Calculated properties

At the DFT-r2SCAN level, the (010) Ag<sub>2</sub>CuAl surface (Cm) (thickness t = 4.4 Å) shows a mean distance to the nearest neighbour of 2.612 Å, a distance between the film's outermost nuclei of 3.005 Å and a shortest distance between two atoms of 2.535 Å.
Measurements on NbSe2 (R3m) find a = 3.45 Å (3R). Measurements on NbSe2 (4H) find a density of 6.46 g/cm³. According to PBE+D3(BJ), 3R-NbSe2 (R3m) has a lattice constant a of 3.416 Å, a lattice constant c of 18.57 Å, a density of 6.658 g/cm³, a mean distance to the nearest neighbour of 2.590 Å and a mean spacing of the layers of 6.190 Å.
At the DFT-PBEsol level, the (100) ThRu<sub>2</sub>Ge<sub>2</sub> surface (I4/mmm) (thickness t = 4.2 Å) shows a density of states within about 0.2 eV of the Fermi level of 0.818 states/eV per atom.
According to DFT (LDA), K<sub>2</sub>Bi<sub>2</sub>SnS<sub>6</sub> (P-31m) has a density of 4.626 g/cm³, a mean distance to the nearest neighbour of 2.723 Å, a lattice constant a of 6.734 Å, a lattice constant c of 7.378 Å and a mean distance from Bi to its 3 nearest neighbours of 2.800 Å.
According to DFT-PBEsol, Ga<sub>Si</sub> in cubic perovskite SrSiO<sub>3</sub> (site fraction 1/8) has a substitution energy of 3.17 eV.
At the MACE-MPA-0 (machine-learned potential) level, Al<sub>2</sub>In<sub>2</sub>Sb<sub>3</sub>N (Cmm2) (remark: doubtful: it relaxed to a cell whose proportions differ from the given one's by over 8%) shows a volume of 26.4 Å³ per atom.
At the PBE+D3(BJ) level, a 2D sheet of ZrSnSe<sub>4</sub> (P2/m) (2 layers thick) shows a mean distance to the nearest neighbour of 2.695 Å, a height between the outermost atoms of 9.293 Å and a mean spacing of the layers of 6.083 Å.
According to DFT (LDA), the (110) α-WP<sub>2</sub> surface (thickness t = 11.6 Å) (remark: doubtful: it includes the strain energy of another functional's geometry) has a surface energy of 1.80 J/m².
At the PBE0@PBE level, the (10-10) surface of Mg4PBr5 (P-62m) (6.8 Å film) shows a calculated smallest direct gap of 4.352 eV.
At the DFT-r2SCAN level, the (11-20) AlGa<sub>2</sub>As<sub>3</sub> surface (P3m1) (thickness t = 6.0 Å) shows a surface energy of 0.81 J/m².
At the DFT-PBEsol level, Li<sub>6</sub>CoCl<sub>8</sub> (I4/mmm) shows a lattice constant a of 7.138 Å and a lattice constant c of 10.10 Å.
According to DFT-r2SCAN, Si<sub>Al</sub> in rhombohedral AlF<sub>3</sub> (site fraction 1/8) (remark: doubtful) has a lattice constant c of 12.56 Å.
According to DFT-PBEsol, F<sub>i</sub><sup>0</sup> in Sc<sub>4</sub>Y<sub>3</sub>N<sub>7</sub> (C2/m) (42 atoms per supercell, pure elements as reference) has a defect formation energy of -0.52 eV.
According to DFT-PBEsol, a (001) surface slab of MgMnGe (roughly 13 Å in thickness, outermost Mg sites occupied by Cd) (remark: doubtful) has a density of states within about 0.2 eV of the Fermi level of 0.532 states/eV per atom and a spin polarisation near the Fermi level of -33.37 %.
According to DFT-PBEsol, the (110) B2 TiRu surface (thickness t = 12.9 Å) has a surface energy of 2.83 J/m².
As measured, PbI2 (P63mc) has an optical gap of 2.58 eV (nanostructure, 3 layers, 3 nm, 4 K, exciton photoluminescence peak wavelength). At the PBE+D3(BJ) level, a 2D sheet of 4H-PbI<sub>2</sub> (P6<sub>3</sub>mc) (2 layers thick) shows a calculated smallest direct gap of 2.482 eV.
At the PBE+D3(BJ) level, ordered W<sub>0.5</sub>Mo<sub>0.5</sub>S<sub>2</sub> (C2/m) shows an energy of formation of -0.99 eV per atom.
According to DFT-r2SCAN, a 2D sheet of ordered InSbTe<sub>2.5</sub>Se<sub>0.5</sub> (remark: doubtful) has an ionization potential of 4.94 eV.
At the DFT-r2SCAN level, BaPtSb<sub>3</sub> (Fmm2) shows a density of states within about 0.4 eV of the Fermi level of 0.460 states/eV per atom.
Measurements on TiAl (tetragonal P4/mmm) find a = 2.831, c = 4.067 Å (phase in multiphase Ta-doped Ti-Al alloy, XRD Rietveld refinement). According to DFT-PBEsol, gamma-TiAl has a lattice constant a of 2.795 Å and a lattice constant c of 4.037 Å.
According to DFT-PBEsol, TiMoSi<sub>4</sub> (F222) has a density of states within about 0.4 eV of the Fermi level of 0.373 states/eV per atom.
At the DFT-PBE level, v<sub>Zr</sub><sup>0</sup> in Zr<sub>2</sub>Ta<sub>5</sub>C<sub>7</sub> (C2/m) (28 atoms per supercell, pure elements as reference) (remark: doubtful: it includes the strain energy of another functional's geometry) shows a defect formation energy of 5.13 eV.
At the PBE+D3 level, v<sub>In</sub><sup>0</sup> in chalcopyrite LiInSe<sub>2</sub> (calculated in a cell of 32 atoms) shows a net spin moment of the cell of 0.914 μB and a largest spin moment on one atom of 0.118 μB.
At the rVV10 level, the (100) MnP-type ZrTe surface (thickness t = 11.1 Å) shows a surface energy of 1.40 J/m².
At the AM05 level, v<sub>Al</sub><sup>0</sup> (site 1 of 2) in dhcp Al (calculated in a cell of 36 atoms) shows a density of states within about 0.4 eV of the Fermi level of 0.421 states/eV per atom.
According to DFT-PBEsol, H<sub>i</sub><sup>0</sup> in ZrCuSiP (P4/nmm) (calculated in a cell of 32 atoms) has a largest shift of a host atom of 0.142 Å.
At the DFT (LDA) level, Sb<sub>W</sub> (site 1 of 2) in W<sub>2</sub>MoVS<sub>8</sub> (Pmm2) (site fraction 1/4) shows a substitution energy of 5.86 eV.
At the PW91 level, v<sub>Hf</sub><sup>0</sup> (site 2 of 2) in Hf<sub>2</sub>ZrSnO<sub>8</sub> (Pmmm) (24 atoms per supercell, pure elements as reference) (remark: doubtful: it includes the strain energy of another functional's geometry) shows a defect formation energy of 17.55 eV.
According to DFT-PBE, a neutral Li vacancy in α-LiGaO2 (R-3m) (28-atom cell, from the pure elements) (remark: doubtful: it includes the strain energy of another functional's geometry) has a defect formation energy of 4.86 eV.
At the DFT-r2SCAN level, the (11-20) surface of HgZnSe2 (P3m1) (6.2 Å film) shows a mean distance to the nearest neighbour of 2.462 Å, a distance between the film's outermost nuclei of 4.702 Å and a shortest distance between two atoms of 2.384 Å.
According to DFT-PBEsol, a neutral O vacancy in MoO3 (Pm-3m) (32-atom cell) has a density of states within about 0.4 eV of the Fermi level of 0.154 states/eV per atom.
At the PBEsol+D3(BJ) level, Zn3CdTe4 (P-43m) shows an energy of mixing from ZnTe and CdTe in the F-43m structure of 6.092 meV/atom.